{"compound": "RuCoSi4", "space_group": "R-3m", "method": "MACE-MPA-0 (machine-learned potential)", "remark": "doubtful: it relaxed to a cell whose proportions differ from the given one's by over 8%", "lowest Γ-point phonon frequency excluding acoustic modes (imaginary reported as negative) [cm-1]": 85.93}
{"compound": "Na2OsO4", "space_group": "P-62m", "system": "-1.2% biaxial strain in the (0001) plane", "method": "PBE", "energy relative to the unstrained structure [meV/atom]": 1.653, "avg. in-plane stress (+ = tension) [GPa]": -1.449}
{"compound": "SiO2", "space_group": "Ima2", "method": "revPBE+D3(BJ)", "calculated lowest direct bandgap [eV]": 6.146, "expt.": "SiO2 (P42/mnm): optical gap = 8.75 eV (single crystal, 290 K, optical absorption threshold)"}
{"compound": "willemite-II Si3N4", "method": "PBEsol", "VRH Poisson's ratio": 0.264, "empirically estimated Vickers hardness [GPa]": 22.09, "aggregate compressional wave velocity VP [km s⁻¹]": 11.48, "vt (polycrystal) [km s⁻¹]": 6.501, "Debye temperature from elastic constants [K]": 1012, "expt.": "Si3N4 (P63/m): Vickers hardness = 14.7 GPa (ceramic, 298 K, hot-pressed with 1% MgO, 10 kg load, H = P/2d^2); Si3N4 (cubic spinel (gamma), Fd-3m): longitudinal speed of sound = 12.55 km/s (ceramic, Brillouin scattering); Si3N4 (phase not stated): Poisson's ratio = 0.24 (298 K), transverse speed of sound = 6.25 km/s (ceramic), Debye temperature = 1248 K"}
{"compound": "PdSe", "space_group": "P63/mmc", "method": "PBEsol", "density of states within about 0.2 eV of the Fermi energy [states/eV per atom]": 0.462, "⟨vF⟩ [10⁵ m/s]": 4.915, "relative energy vs. the P42/m polymorph [meV/atom]": 24.28}
{"compound": "Co3Pt3Ni2", "space_group": "R3m", "method": "r2SCAN", "calculated band gap [eV]": 0.00}
{"compound": "Pb2ZrHfO6", "space_group": "Amm2", "method": "PBEsol", "calculated band gap [eV]": 2.15}
{"compound": "WSiGe", "space_group": "P3212", "method": "MACE-MPA-0 (machine-learned potential)", "lowest Γ-point phonon frequency excluding acoustic modes (imaginary reported as negative) [cm-1]": 104.6}